Within r2SCAN meta-GGA, Ba2MgCu3As4 [P-4m2] is found to have a modulus of rigidity of 38.3 GPa, a modulus of elasticity in tension of 96.5 GPa, a Poisson's ratio ν of 0.26, a crystallographic density D_x of 6.25 g/cm^3, a bulk modulus of elasticity of 66.7 GPa and an A^U of 0.40. Within r2SCAN+U, O24 P6 Sb3 Ti1 [R3, no. 146] is found to have an average electron effective mass of 4.00 m0. lanthanum borate (LaBO3) [Cmcm, no. 63] was studied in r2SCAN meta-GGA, where its Bader volume averaged over La sites equals 18.2 Å³, its Bader volume averaged over B sites equals 1.2 Å³ and its Bader volume averaged over O sites equals 14.5 Å³. CaIn2TiO6 [R3] was studied in r2SCAN meta-GGA, where its distance to the convex hull equals 95 meV per atom, its cohesive energy per atom equals 5.41 eV atom⁻¹ and its crystallographic density D_x equals 5.52 g/cm^3. Within r2SCAN+U, double perovskite Mn2FeReO6 is found to have a total magnetic moment per atom of 0.00 μ_B/atom. In experiments on it, the saturation moment per atom is 0.5 μB (magnetisation). Ba1 S3 Se1 [P2_1/m, no. 11] was studied in r2SCAN+rVV10, where its average electron effective mass equals 0.47 m0. Within r2SCAN meta-GGA, Ba3GeO4 [Pmn21] is found to have a band gap E_g neglecting spin-orbit coupling (r2SCAN) of 2.87 eV. Within r2SCAN+rVV10, Cl7 Cs3 Pa1 [Cm, no. 8] is found to have a d_NN(Pa–Cl) of 2.67 Å and a d_NN(Cs–Cl) of 3.32 Å. Li6Ir2Ga [R-3m] was studied in r2SCAN meta-GGA, where its Ir 5d PDOS at E_F (states/eV/Ir atom) equals 0.51, its Ga 4s PDOS at E_F (states/eV/Ga atom) equals 0.044 and its Ga 4p PDOS at E_F (states/eV/Ga atom) equals 0.70. Al1 Pt5 [Cmmm, no. 65] was studied in r2SCAN meta-GGA, where its d_NN(Pt–Al) equals 2.69 Å and its distance between nearest platinum atoms equals 2.70 Å. tantalum pentafluoride (TaF5) [C2/c, no. 15] was studied in r2SCAN + SOC, where its valence-band spin splitting equals 0.00 meV, its spin-splitting parameter α of the valence band equals 0.00 eV Å, its energy separation of the spin-split conduction bands equals 0.00 meV and its conduction band spin splitting parameter α_c equals 0.00 eV Å. Within r2SCAN+rVV10, Ag1 Cl5 Zn2 [Cmcm, no. 63] is found to have a distance to the convex hull of 70 meV per atom, a cohesive energy per atom of 2.80 eV atom⁻¹ and a crystallographic density D_x of 3.36 g/cm^3. Within r2SCAN meta-GGA, Ca2 O8 Te3 [P-1, no. 2] is found to have a Bader partial charge averaged over Ca sites of 1.65 e, a Bader partial charge averaged over Te sites of 2.31 e and a Bader partial charge averaged over O sites of -1.28 e. Zr3Ti4 [P63/m] was studied in r2SCAN meta-GGA, where its total magnetic moment per atom equals 0.00 μ_B/atom. Ho1 Li3 Nd2 S6 [C2/m, no. 12] was studied in r2SCAN meta-GGA, where its VB1–VB2 splitting equals 0.13 eV. Within r2SCAN meta-GGA, Ir1 Rh1 Ti2 [Cmmm, no. 65] is found to have an imaginary dielectric function ε_2 (interband only) at 0.5 eV of 18, an imaginary dielectric function ε_2 (interband only) at 0.75 eV of 16, an imaginary dielectric function ε_2 (interband only) at 1 eV of 21, an imaginary dielectric function ε_2 (interband only) at 1.25 eV of 23, an imaginary dielectric function ε_2 (interband only) at 1.5 eV of 26 and an imaginary dielectric function ε_2 (interband only) at 2 eV of 25. Within HSE06 hybrid DFT, Ba1 Ca1 Sb2 Sn1 [Cmc2_1, no. 36] is found to have a theoretical electronic band gap of 0.33 eV. Within r2SCAN + SOC, Ge1 O1 Sr3 [Imma, no. 74] is found to have a VB split-off energy of 0.14 eV, a valence-band spin splitting of 0.00 meV, a spin-splitting parameter α of the valence band of 0.00 eV Å, an energy separation of the spin-split conduction bands of 0.00 meV and a conduction band spin splitting parameter α_c of 0.00 eV Å. Na3CeBr6 [C2] was studied in HSE06 hybrid DFT, where its theoretical direct band gap equals 4.84 eV. Al2 Co1 Sc1 [Cmcm, no. 63] was studied in r2SCAN meta-GGA, where its abs. cross section per particle volume (small sphere in water, 400–700 nm) equals 17 μm²/μm³ and its abs. cross section per particle volume (small sphere in water, 700–1350 nm) equals 5.8 μm²/μm³. C10H13NO2S [P-1] was studied in r2SCAN+rVV10, where its modulus of rigidity equals 5.1 GPa, its modulus of elasticity in tension equals 13.2 GPa, its Poisson's ratio ν equals 0.29, its crystallographic density D_x equals 1.40 g/cm^3, its bulk modulus of elasticity equals 10.1 GPa and its A^U equals 3.3. Within r2SCAN meta-GGA, Au1 Pd8 Te2 [C2/m, no. 12] is found to have an E_form of -0.22 eV atom⁻¹. Br2 Cd1 F1 Tl1 [P2_1/m, no. 11] was studied in r2SCAN+rVV10, where its average electron effective mass equals 0.57 m0. Fe5 Ga1 Ti6 [Immm, no. 71] was studied in r2SCAN meta-GGA, where its d_NN(Ti–Fe) equals 2.58 Å and its d_NN(Ti–Ga) equals 2.67 Å.